Computed values

[WC] USb [Pm-3m]: magnetic moment = 1.38 μB per atom
[r2SCAN] monoclinic As3 W1 Y1 [P21/m], -0.5% isotropic strain within the (001) plane: cell volume per atom = 30.0 Å^3/atom
[HSE06] rhombohedral B2 Ba2 Mg1 O6 [R-3m] (remark: doubtful: it includes the strain energy of another functional's geometry): formation enthalpy = -2.91 eV per atom
[SCAN+rVV10] trigonal S1 Se5 Sn2 Ta1 [P3m1] (remark: doubtful: it includes the strain energy of another functional's geometry): formation enthalpy = -0.48 eV per atom
[r2SCAN] trigonal Mo1 S2 Se4 Ta2 [P3m1] (remark: doubtful: it includes the strain energy of another functional's geometry): formation enthalpy = -0.89 eV per atom
[PET-OMAD-S (machine-learned potential)] monoclinic As1 B4 N1 P2 [Pm]: lowest zone-center optical phonon frequency (negative if imaginary) = 176.6 1/cm
[r²SCAN+D3(BJ)] rhombohedral C1 Nb2 S2 [R-3m], uniaxial strain ε = -1.6% along [11-20]: cell parameter along the c axis = 25.57 angstrom, density = 5.559 g/cm3, ⟨d_NN⟩ = 2.324 angstrom, d_min(Nb–first shell) = 2.219 angstrom, maximum distance from Nb to its first-shell neighbors = 2.486 angstrom, average strain perpendicular to the loading direction = 0.398 % [measured: unstrained C1 Nb2 S2 (R-3m): a = 3.274, c = 25.465 Å (diffraction)]
[HSE06] palmierite-type Ba3Nb2O8, at a pressure of 4.5 GPa: unit-cell parameter a = 5.929 angstrom, cell parameter along the c axis = 21.11 angstrom, density = 5.628 g/cm3, ⟨d_NN⟩ = 2.005 angstrom, d_min(Nb–first shell) = 1.821 angstrom, maximum distance from Nb to its first-shell neighbors = 1.832 angstrom [measured: Ba3Nb2O8 (R-3m) at ambient pressure: a = 6.048, c = 21.289 Å (diffraction)]
[PET-OMat-S (machine-learned potential)] monoclinic In1 Rh1 [C2/m]: formation enthalpy = -0.30 eV per atom
[HSE06] trigonal Cs1 K1 Se1 Te1 [P3m1], uniaxial strain ε = +1.2% along [11-20]: electron effective mass = 0.36 m_0
[PET-OMat-S (machine-learned potential)] A15 triniobium tin (remark: doubtful: the cell is unstable against strain in DFT): bulk modulus K = 149 GPa [measured: bulk modulus 160 GPa (300 K)]
[r2SCAN] orthorhombic Ge1 Hg1 Se1 [Pmn21], +3.6% isotropic strain within the (001) plane (remark: doubtful: it relaxed to a cell whose proportions differ from the given one's by over 8%): elastic strain energy = 7.039 meV atom⁻¹, mean in-plane normal stress in the tension-positive convention = 1.163 GPa
[r2SCAN] trirutile Ta2VO6, +1% isotropic strain within the (001) plane (remark: not the ground state): maximum local spin moment = 2.452 μB, median of the optical transition energies = 4.155 eV, elastic strain energy = 2.434 meV atom⁻¹, mean in-plane normal stress in the tension-positive convention = 3.576 GPa
[HSE06] orthorhombic Cs1 Sc1 Se2 [Immm], at a pressure of 8 GPa: calculated energy gap = 2.09 eV
[HSE12] MgSc2Fe [P4/mmm], -2% biaxial strain in the (001) plane: cell volume per atom = 18.8 Å^3/atom
[HSE06] CuAlTe2 [I-42d]: unit-cell parameter a = 6.071 angstrom, cell parameter along the c axis = 12.01 angstrom, density = 5.186 g/cm3, ⟨d_NN⟩ = 2.613 angstrom, d_min(Al–first shell) = 2.633 angstrom, maximum distance from Al to its first-shell neighbors = 2.633 angstrom [measured: a = 5.976, c = 11.8 Å (chalcopyrite, 298 K), density 5.5 g/cm³ (chalcopyrite)]
[MEAM (force field)] monoclinic Co2 Cr1 [Cm], at a pressure of 12 GPa: cell volume per atom = 10.6 Å^3/atom
[WC] rhombohedral vanadium monoxide [R-3m], starting from the C2/m structure: average DOS within approximately ±0.4 eV of the Fermi level = 0.685 states/eV per atom
[PBEsol] Cr7Sn [I4/mmm] (remark: doubtful): lowest zone-center optical phonon frequency (negative if imaginary) = 146.5 1/cm
[HISS+SOC] orthorhombic Ca1 Cu1 N1 Sr1 [Cmcm]: calculated energy gap = 0.00 eV
[PET-OMat-S (machine-learned potential)] tetragonal Hf5 Ni3 [P4/mmm]: formation enthalpy = -0.34 eV per atom
[MACE-MPA-0 (machine-learned potential)] monoclinic Co3 Ni2 Pd2 [C2/m]: cell volume per atom = 12.4 Å^3/atom
[MS-PBEl] Sc4ZrFe5 [P4/mmm], at 4 GPa (remark: doubtful): spin polarization near the Fermi level = -60.76 %
[PBEsol] orthorhombic Ir3 Ni1 Si2 [Ibam]: average DOS within approximately ±0.4 eV of the Fermi level = 0.667 states/eV per atom, E − E(P-4m2 ordering) = 13.38 meV atom⁻¹
[r2SCAN] hexagonal Ge3 Hf5 [P63/mcm], at a pressure of 4 GPa: average DOS within approximately ±0.4 eV of the Fermi level = 0.441 states/eV per atom
[rVV10] monoclinic C10H24N2NiO6 [C2] (remark: doubtful: two programs disagree under rVV10): cell volume per atom = 8.7 Å^3/atom [measured: volume 8.98 Å³/atom (293 K, diffraction)]
[PBEsol] tetragonal ordered Cs0.5Rb0.5F2 [P4/mmm]: E − E(Cmmm ordering) = -0.038 meV atom⁻¹
[MS1] Y2STeH2 [P-3m1]: calculated energy gap = 1.85 eV
[r2SCAN] TiW2Mn [P4/nmm]: reflectance at 589 nm = 55.99 %, refractive index at 589 nm = 4.144, refractive index at 193 nm = 1.262
[PBEsol] orthorhombic Ag1 Au2 Cu1 Sn2 [Immm]: cell volume per atom = 18.7 Å^3/atom
[HSE03] TiSTe [P3m1], +2.4% biaxial strain in the (0001) plane: calculated energy gap = 0.00 eV
[HSE06] orthorhombic S1 Se1 Te2 Zn4 [Aem2]: formation enthalpy = -0.74 eV per atom